Ba3Sc4O9 (space group R-3m) | rigid-ion Morse (force field) | shear modulus (Hill average) 64.24 GPa | Young's modulus (Hill average) 165.5 GPa | elastic constant C11 239.0 GPa | elastic constant C12 88.10 GPa | elastic constant C13 64.76 GPa | elastic constant C33 258.1 GPa
Y-Fe-Ru-Ni compound Y4FeRuNi2 (space group I4/mmm) | rSCAN (remark: doubtful: it includes the strain energy of another functional's geometry) | energy of formation -0.17 eV per atom
Cd2SnSiP4 (space group I-42m) | hybrid DFT (HSE06) | energy of formation -0.17 eV per atom
ordered Hf1.75Zr0.25O (space group Cm) | DFT-PBEsol | density of states within about 0.4 eV of the Fermi level 0.386 states/eV per atom | shear modulus (Hill average) 114.7 GPa | Young's modulus (Hill average) 284.1 GPa | highest zone-centre vibration of the computed cell 453.1 cm⁻¹ | energy of mixing from Zr2O and Hf2O in the Pnnm structure 0.569 meV/atom | Poisson's ratio (Hill average) 0.239
Mg-Pt-Ag compound Mg2PtAg (space group Cmmm) | WC (remark: doubtful) | density of states within about 0.2 eV of the Fermi level 0.311 states/eV per atom | mean Fermi velocity 9.037 10⁵ m/s
Hg3Mn3Se4Te2 (space group P3m1) | DFT (LDA) (remark: not the ground state) | density of states within about 0.4 eV of the Fermi level 0.444 states/eV per atom | spin polarisation near the Fermi level -65.32 % | largest spin moment on one atom 4.277 μB
Hf6Al3CN2 (space group C2/m) | hybrid DFT (HSE06) | density of states within about 0.4 eV of the Fermi level 0.243 states/eV per atom
cadmium tin selenide Cd5Sn3Se8 (space group R-3m), +3% (0001) biaxial strain, out-of-plane dimension fixed | DFT (r2SCAN) | density of states within about 0.4 eV of the Fermi level 0.145 states/eV per atom | energy relative to the unstrained cell 18.34 meV/atom | mean in-plane stress, positive in tension 3.736 GPa
Sc4PdNi2Cu (space group R-3m), +0.5% biaxial strain in the (10-10) plane | GAM | volume 17.6 Å³ per atom
vanadium iron aluminum silicide VFe4AlSi2 (space group R-3m), biaxially strained by -1.5% in the (10-10) plane | DFT-PBEsol | volume 10.4 Å³ per atom
zirconium lead germanide Zr4PbGe (space group Imma) | PET-OMat-S (machine-learned potential) | volume 22.1 Å³ per atom
Co-Pt compound CoPt8 (space group I4/mmm), +1.5% (001) biaxial strain, out-of-plane dimension fixed | TM | net moment 0.41 μB per atom
Mg2SiO4 (space group Fd-3m), biaxially strained by +2% in the (110) plane | r2SCAN+D4 | theoretical band gap 5.57 eV [measured: unstrained Mg2SiO4 (forsterite, Pnma): band gap 8.4 eV (single crystal)]
barium copper oxide BaCu3O4 (space group Cmmm), biaxially strained by +3% in the (010) plane | DFT (r2SCAN) | largest spin moment on one atom 0.567 μB | energy relative to the unstrained cell 14.23 meV/atom | mean in-plane stress, positive in tension 4.881 GPa
aluminum antimonide AlSb (space group F-43m) | DFT-PBEsol | volume 29.2 Å³ per atom [measured: volume 28.86 Å³/atom (diffraction)]
As4Se3Te3 (space group Cm), -1% biaxial strain in the (100) plane | HSE06+D3(BJ) | theoretical smallest direct gap 0.823 eV
ordered HgS0.125Se0.875 (space group P3m1) | DFT (r2SCAN) (remark: without LO-TO splitting) | top optical phonon 245 cm⁻¹
MoVS2Se2 (space group P3m1), at 2 GPa | rVV10 | net moment 0.14 μB per atom
D0c Pt3Al | DFT (r2SCAN) | volume 14.8 Å³ per atom
rubidium lanthanum yttrium telluride Rb2LaYTe4 (space group P2/m) | DFT-PBEsol (remark: doubtful) | mean electron mass 0.49 electron masses
NaAgAl2S2Te2 (space group C2) | DFT (r2SCAN) | lowest optical phonon at the zone centre (negative if imaginary) 31.72 cm⁻¹ | mean electronic relative permittivity 5.516 | long-wavelength refractive index (mean over directions) 2.349
In3GaSe3S (space group Cm), 4 GPa | rVV10 (remark: without LO-TO splitting) | top optical phonon 285 cm⁻¹
Ba-La-Ca-Pt compound BaLaCa2Pt (space group P4/mmm) | PBEsol+SOC | density of states within about 0.2 eV of the Fermi level 0.829 states/eV per atom
W-Ru-Ni compound WRu2Ni (space group P4/mmm) | r2SCAN-L | density of states within about 0.2 eV of the Fermi level 0.611 states/eV per atom | mean Fermi velocity 4.473 10⁵ m/s
La-Ir-Ga compound LaIrGa3 (space group Fmm2) | hybrid DFT (HSE06) | density of states within about 0.4 eV of the Fermi level 0.464 states/eV per atom
La-Pd-In compound LaPdIn2 (space group Fm-3m) | MS1 | energy of formation -0.51 eV per atom
LiLa2O3H (space group Immm) | DFT-PBEsol | volume 12.1 Å³ per atom
ZrTiTa4Mo6 (space group C2/m), at 2.5 GPa | DFT (r2SCAN) | density of states within about 0.4 eV of the Fermi level 0.989 states/eV per atom
Sc3SeS (space group P2/m), in the In3SeS lattice | DFT (r2SCAN) | lowest optical phonon at the zone centre (negative if imaginary) 81.18 cm⁻¹
calcium iridium aluminum silicide CaIrAl4Si2 (space group P4/mmm) | DFT (r2SCAN) | density of states within about 0.2 eV of the Fermi level 0.184 states/eV per atom
manganese aluminum fluoride MnAlF5 (space group Immm), biaxially strained by +1.6% in the (100) plane | r2SCAN+rVV10 | volume 12.3 Å³ per atom [measured: unstrained MnAlF5 (Cmcm): volume 12.03 Å³/atom (diffraction)]
Ag-Cu compound Ag3Cu (space group I4/mmm) | PET-MAD-S 1.6 (machine-learned potential) | elastic constant C44 65.00 GPa | Poisson's ratio (Hill average) 0.312